- CsInCl3 (R-3): SevenNet-l3i5 (machine-learned potential) V/N 34.8 A^3/atom
- Sn2O3H2 (R-3): r2SCAN+D3(BJ) V/N 13.0 A^3/atom
- Fe5Ni6Si (C2/m): r2SCAN V/N 11.1 A^3/atom
- AlAgF6 (R-3), uniaxial strain ∥ [0001]: -3%: r2SCAN V/N 11.7 A^3/atom
- TaNbC2 (P-6m2), P = 5 GPa: optB88-vdW V/N 11.1 A^3/atom
- AuCu2InSn4 (P-3m1): r2SCAN V/N 22.0 A^3/atom
- CoPt6Sn (P4/mmm), -1% (001) biaxial strain: PBEsol V/N 15.0 A^3/atom
- hcp cobalt: PET-OMat-S (machine-learned potential) V/N 10.8 A^3/atom [lab value: volume 11.07 Å³/atom (diffraction)]
- MgZn3Hg2Te6 (C2): PET-OMat-S (machine-learned potential) V/N 32.6 A^3/atom
- BaIrIn2 (Cmcm), -0.5% (001) biaxial strain: PBEsol V/N 25.0 A^3/atom [lab value: unstrained BaIrIn2 (Cmcm): volume 25.71 Å³/atom (diffraction)]
- In3NAs2 (P3m1), P = 2 GPa: MACE-MPA-0 (machine-learned potential) V/N 23.9 A^3/atom
- CuGa2SiO6 (P-6m2): rev-vdW-DF2 V/N 10.8 A^3/atom